DFT results

compound; space group; case; theory; remark; atomic volume [Å^3/atom]; lab value
rock-salt LiCl; Fm-3m; +3.6% isotropic strain within the (001) plane; PBEsol; -; 17.0; unstrained LiCl (Fm-3m): volume = 17.00 Å³/atom (diffraction)
HgCdSeTe; Pmm2; -; PBE; -; 33.2; -
W2N; I41/amd; -; PBEsol; -; 11.9; -
CaCd3O4; Pm-3m; -; PBEsol; -; 13.1; -
tetragonal perovskite PbTiO3; -; -0.8% isotropic strain within the (001) plane; PBE+U; doubtful: it relaxed to a cell whose proportions differ from the given one's by over 8%; 12.9; unstrained PbTiO3 (P4mm): volume = 12.62 Å³/atom (298 K, diffraction)
antifluorite Rb2Te; Fm-3m; -; PBE; -; 53.4; -
Y3CuAu2; P-3m1; -; PBE; -; 22.8; -
zinc-blende SiC; -; under 10 GPa pressure; PBE; -; 10.0; SiC (F-43m) at ambient pressure: volume = 10.35 Å³/atom (diffraction)
calcite CaCO3; -; -; PBE; -; 12.6; volume = 12.24 Å³/atom (diffraction)
Zn2STe; R3m; +2.25% biaxial strain in the (0001) plane; PBE+D3(BJ); -; 24.3; -
LaAlGe; I41md; +3.6% isotropic strain within the (001) plane; revPBE+D3(BJ); -; 23.7; unstrained LaAlGe (I41md): volume = 23.23 Å³/atom (diffraction)
SrPt2; Fd-3m; -; PBE; -; 20.4; -
antiperovskite CdCNi3; -; -; PBEsol; -; 11.1; -
rock-salt CaS; Fm-3m; -; r2SCAN; -; 23.2; volume = 23.03 Å³/atom (diffraction)
O3-NaCoO2; R-3m; under 10 GPa pressure; PET-OMAD-S (machine-learned potential); -; 8.7; -
Mg2SiSe4; Fd-3m; -; PET-OMAD-S+D3(BJ) (machine-learned potential); -; 21.2; -